Calculated properties

r2SCAN meta-GGA gives tetragonal V3Mn2Co in P4/mmm, No. 123 (remark: doubtful: the cell isn't fully relaxed) a volume of 12.6 Å³/atom.

DFT (PBEsol) gives orthorhombic MgCuAl in Cmcm, No. 63 a resistivity at 300 K of 7.6 μΩ cm.

r2SCAN+rVV10 predicts that orthorhombic InAl3P3Sb in Pmm2, No. 25 has a volume of 23.6 Å³/atom.

rMS-RPBEl gives trigonal W5TaN6 in P3m1, No. 156 a density of states within about 0.4 eV of the Fermi level of 0.664 states/eV per atom.

r2SCAN+D3(BJ) gives rhombohedral SnVS4 in R3m, No. 160 (at the lattice parameters of SnMoS4) a mean distance to the nearest neighbour of 2.479 Å and a mean distance from the V site to its 6 nearest neighbours of 2.420 Å.

DFT (PBEsol) gives CdMgZnSSe2 in Cc a static dielectric constant of 9.0.

PET-OMAD-S (machine-learned potential) predicts that tetragonal Tl2MgSiS4 in I-42m, No. 121 has a formation energy of -0.78 eV/atom.

WC gives Ni4N in Pm-3m a magnetic moment of 0.27 μB/atom.

DFT (PBEsol) predicts that monoclinic Ba3MoS6 in C2/m, No. 12 has a lowest optical phonon at the zone centre (negative if imaginary) of -148.8 cm⁻¹.

HSE03 gives tetragonal Ni5SiAs in P4/mmm, No. 123 (uniaxially strained by -1% along [001]) a volume of 11.5 Å³/atom.

r2SCAN meta-GGA predicts that orthorhombic MnFeCoSn in Pmmm, No. 47 has a magnetic moment of 1.92 μB/atom. Experiment gives MnFeCoSn (F-43m) a saturation moment per atom of 1.025 μB (5 K, SQUID-VSM magnetometry).

WC gives trigonal Ti4In2CO in P-3m1, No. 164 a theoretical band gap of 0.00 eV.

PET-OMat-S (machine-learned potential) predicts that cubic RbCsHgTe in F-43m, No. 216 has a formation energy of -0.77 eV/atom.

DFT-LDA gives tetragonal zinc aluminum sulfide (ZnAl2S4) in P-42m, No. 111 (at the lattice parameters of ZnAl2Se4) a theoretical smallest direct gap of 2.251 eV.

B3LYP predicts that orthorhombic Li2SiSe3 in Imm2, No. 44 has a lowest optical phonon at the zone centre (negative if imaginary) of 65.46 cm⁻¹.

r2SCAN meta-GGA gives monoclinic Mg2Cd2HgSeTe4 in Cm, No. 8 (-3% biaxial strain in (010), no Poisson relaxation) an energy relative to the unstrained cell of 18.20 meV/atom and a mean in-plane stress, positive in tension of -3.094 GPa.

PET-OMat-S (machine-learned potential) predicts that hexagonal Hf4AuC2As in P-6m2, No. 187 (remark: without LO-TO splitting) has a highest zone-center phonon of 529 cm-1.

WC predicts that magnesium monoxide (MgO) (uniaxially strained by +1% along [111]) has a volume of 9.5 Å³/atom. In the lab, unstrained MgO (Fm-3m) shows a volume of 9.35 Å³/atom (300 K, diffraction).

PBEsol+DMFT gives tetragonal Hf3ZrPd2 in P4mm, No. 99 a largest lasting moment of a d shell in the paramagnet of 0.031 μB, a largest instantaneous moment of a d shell of 0.810 μB and a mass enhancement of the quasiparticles of 1.008.

HSE06 hybrid DFT predicts that cubic PdAgZn2 in Fm-3m, No. 225 has a density of states within about 0.2 eV of the Fermi level of 0.263 states/eV per atom, a mean Fermi velocity of 13.53 10⁵ m/s, a shear modulus (Hill average) of 30.33 GPa, a Young's modulus (Hill average) of 83.81 GPa, an elastic constant C11 of 128.4 GPa and an elastic constant C12 of 112.9 GPa.

optB88-vdW gives rhombohedral tantalum(IV) selenide (TaSe2) in R-3m, No. 166 (ε_biax = +3% in the (0001) plane) a density of states within about 0.2 eV of the Fermi level of 0.680 states/eV per atom, a mean Fermi velocity of 4.102 10⁵ m/s, an energy relative to the unstrained cell of 18.56 meV/atom and a mean in-plane stress, positive in tension of 4.003 GPa.

SOGGA11-X gives rhombohedral cesium hexafluoroaurate(V) (CsAuF6) in R-3, No. 148 (ε_biax = -1% in the (10-10) plane) a theoretical band gap of 7.08 eV.

rVV10 gives BiAsSe3 in R3m (at 2 GPa) a volume of 25.8 Å³/atom.

PBEsol+DMFT predicts that TiS in P-6m2 has a largest lasting moment of a d shell in the paramagnet of 0.064 μB, a largest instantaneous moment of a d shell of 1.580 μB and a mass enhancement of the quasiparticles of 1.198.

SCAN+rVV10 gives monoclinic CdInGaSe2Te2 in C2, No. 5 a hole mass (harmonic mean over directions) of 0.249 m_e and an energy of mixing from CdGa2Se2Te2 and CdIn2Se2Te2 in the C2 structure of 0.688 meV/atom.

DFT (PBEsol) predicts that AgHg2AlTe4 in I-42m (at 3 GPa) has a volume of 30.3 Å³/atom.

r2SCAN meta-GGA gives trigonal SnGe2 in P-3m1, No. 164 (ε_biax = +0.5% in the (0001) plane) a volume of 27.1 Å³/atom.

PET-OMat-S (machine-learned potential) gives Zn3Ga2O6 in R3m an elastic constant C44 of 49.98 GPa, a Poisson's ratio (Hill average) of 0.351, a longitudinal speed of sound in a polycrystal of 6.198 km/s, a transverse speed of sound in a polycrystal of 2.966 km/s and an elastic Debye temperature of 438.7 K.

DFT (PBEsol) gives orthorhombic CsRb3AuBr3 in Amm2, No. 38 a volume of 41.7 Å³/atom.

evGW0@r2SCAN gives trigonal SnGeCO6 in P312, No. 149 a theoretical band gap of 3.07 eV.

r2SCAN meta-GGA predicts that cubic TaZnRhAl in F-43m, No. 216 has a density of 10.45 g/cm³, a mean distance to the nearest neighbour of 2.688 Å, a lattice constant a of 6.208 Å and a mean distance from the Zn site to its 12 nearest neighbours of 2.827 Å.

DFT (PBEsol) gives LiTi2C in R3m a bulk modulus of 70 GPa.